Simulation summary

| crystal | space group | system | measured | theory | remark | E$_{vac}$ − E$_{CBM}$ [eV] |
|---|---|---|---|---|---|---|
| gallium bismuthide | - | (110) film, about 11 Å thick | - | r²SCAN | - | 4.1 |
| aluminum selenide(010) surface | Cc | 6.7 Å film | - | LDA | - | 4.1 |
| Hf2TiS6 | - | neutral Hf-on-Ti antisite in a sheet, 36-atom cell | - | PBEsol | - | 5.5 |
| CdI2-type hafnium disulfide | - | sheet, 4 layers | - | PBE | - | 5.3 |
| gallium(II) sulfide | - | sheet | - | PBE+D3 | - | 4.1 |
| tantala(010) surface | Cmmm | 19.7 Å film | Ta2O5 (phase not stated): electron affinity = 3.3 eV | r²SCAN | - | 4.5 |
| indium monotelluride | R3m | sheet, 2 layers | - | PBE+D3(BJ) | - | 4.0 |
| In$_3$P$_2$Sb(010) surface | Imm2 | 13.1 Å film | - | PBEsol | - | 4.3 |
| In$_2$Ga$_4$Se$_3$S$_3$ | - | sheet | - | HSE06 | doubtful | 3.6 |
| PbS | - | (001) film, about 15 Å thick | - | HSE06 | - | 3.3 |
| B3 magnesium selenide(110) surface | - | 6.3 Å film | - | rSCAN | - | 3.1 |
| chalcopyrite CuGaSe2 | I-42d | (110) surface, 4.0 Å film | CuGaSe2 (I-42d): electron affinity = 4 eV | LDA | - | 3.8 |
| 3R-molybdenum ditelluride | R3m | sheet, 2 layers | MoTe2 (P63/mmc): electron affinity = 4.14 eV (film, 5.6 nm, UPS valence edge combined with the Tauc gap) | rVV10 | doubtful | 4.1 |
| ordered Si$_{0.5}$Ge$_{0.25}$Sn$_{0.25}$(11-20) surface | P3m1 | 8.2 Å film, hydrogen-capped | - | HSEsol | - | 3.2 |
| monoclinic indium germanate(110) surface | - | 16.0 Å film | - | PBE | - | 5.9 |
| cubic cesium zirconium iodide(111) surface | - | 20.0 Å film | - | SCAN | - | 3.7 |
| gamma-stannous fluoride(001) surface | - | 10.3 Å film | - | PBEsol | - | 2.6 |
| HfSSe | P3m1 | sheet, 5 layers | - | PBE+D3(BJ) | - | 5.1 |
| molybdenum(VI) oxide-II | P2$_1$/m | sheet, 1 layer | MoO3 (Pnma): electron affinity = 6.4 eV | PBE0@PBE | - | 6.0 |
| InGaNAs(11-20) surface | P3m1 | 3.8 Å film | - | PBEsol | - | 3.6 |
| K2NiF4-type barium orthostannate(001) surface | - | 13.2 Å film | - | HSE06@PBE | - | 0.9 |
| AsSbSe2Te | R3m | sheet, 3 layers | - | PBE+D3(BJ) | doubtful | 4.9 |
| Bi3SbSeSTe4 | - | sheet | - | PBE | doubtful | 4.1 |
| boron thiophosphate(100) surface | I-4 | 10.6 Å film | - | r²SCAN | - | 3.3 |
| gallium nitride | - | (001) film, about 8 Å thick | - | RPBE | - | 4.0 |
| copper iodide | P3m1 | sheet, 3 layers | CuI (F-43m): electron affinity = 3 eV | PBE+D3(BJ) | - | 3.0 |
| Ba$_2$LaNbO$_6$(010) surface | C2/m | 12.1 Å film | - | WC | - | 1.8 |
| rock-salt sodium iodide(110) surface | - | 4.5 Å film | NaI (Fm-3m): electron affinity = 1.5 eV | PBE | doubtful: the cell isn't fully relaxed | 2.3 |
| ordered Hf$_{0.5}$Zr$_{0.5}$S$_2$(100) surface | I-4m2 | 10.1 Å film | - | PBEsol | - | 5.2 |
| rubidium carbonate(10-11) surface | P6$_3$/mcm | 4.1 Å film | - | PBEsol | - | 0.7 |
| LiGaSSe | Pmn21 | (100) surface, 7.8 Å film | - | HSE06@PBE | - | 3.5 |
| silica | - | (100) film, about 8 Å thick | - | HSEsol | - | 3.6 |